Computed values

TeO2 in C2/c; PBEsol+D3(BJ); theoretical smallest direct gap: 3.469 eV; vs experiment: TeO2 (alpha-TeO2 (paratellurite), P41212): smallest direct gap 3.79 eV (powder, diffuse reflectance spectroscopy)
Sc3Ga2N5 in R-3m, on the lattice of Sc3In2N5; r2SCAN+rVV10; theoretical smallest direct gap: 2.014 eV
Au2Ag8InSb in C2/m, external pressure of 5 GPa; PET-MAD-S 1.6 (machine-learned potential); lowest optical phonon at the zone centre (negative if imaginary): 56.49 cm⁻¹
L21 MnPd2In; DFT (r2SCAN); volume: 16.2 Å³ per atom
MgNi2In in P4/mmm; hybrid DFT (HSE06); formation energy: -0.24 eV per atom
LaGa2Al2 in Fmmm; DFT (PBEsol); density of states within about 0.4 eV of the Fermi level: 0.438 states/eV per atom
PdB in I4/mmm; DFT (PBEsol) (remark: without LO-TO splitting); highest zone-center phonon: 958 cm⁻¹
SrPd2Al in P63/mmc; SCAN; density of states within about 0.2 eV of the Fermi level: 0.387 states/eV per atom